Computed values

tetragonal W5Mo4 (No. 139), biaxial ε_∥ = -2%, (100) plane / EAM (force field) / frequency of the lowest Γ-point optical mode (negative values denote imaginary frequencies): 115.1 cm-1
tetragonal CaMg2H6 (No. 123), (110)-plane biaxial strain: +2.4%, cell clamped out of plane / DD-RSH-CAM / computed minimum direct band gap: 4.641 eV
ZnIn2O4 (Cmcm) / r2SCAN meta-GGA / volume per atom: 11.7 Å³/atom
trigonal Hf2Ti3MoN6 (No. 164) / DFT (PBEsol) / bulk elastic modulus: 295 GPa
tetragonal ordered Cd0.5Zn0.5SnSb2 (No. 82) / HISS / computed E_g: 0.66 eV
In2Al2P3As (R3m) / r2SCAN meta-GGA / volume per atom: 23.6 Å³/atom
cubic ScCu2Al (No. 225) / r2SCAN meta-GGA / average DOS within approximately ±0.2 eV of the Fermi level: 0.371 states/eV per atom / mean carrier speed at the Fermi energy: 5.939 10⁵ m/s / Drude plasma energy ħω_p averaged over directions: 5.161 eV / product of resistivity and electron mean free path, averaged over directions: 12.39 10⁻¹⁶ Ω m²
orthorhombic CoNiAgIr (No. 25), -1% strain applied along the [010] axis / SevenNet-l3i5 (machine-learned potential) / frequency of the lowest Γ-point optical mode (negative values denote imaginary frequencies): 58.82 cm-1
trigonal Mg2Cd3HgTe6 (No. 156) / DFT (PBEsol) / hole conductivity effective mass (directional harmonic mean): 0.156 m_e / G_VRH: 13.19 GPa / VRH-averaged elastic modulus E: 35.62 GPa / elastic constant C11: 61.73 GPa / elastic constant C12: 31.33 GPa
ζ′-Au5Sn / DFT (PBEsol) / volume per atom: 17.9 Å³/atom; vs experimental value: volume = 17.88 Å³/atom (diffraction)
tetragonal Pt5Au (No. 123), under 10 GPa pressure / DFT (PBEsol) / average DOS within approximately ±0.2 eV of the Fermi level: 1.424 states/eV per atom
tetragonal Mg2PtRhCu4 (No. 139) / vdW-DF-cx / average DOS within approximately ±0.2 eV of the Fermi level: 0.300 states/eV per atom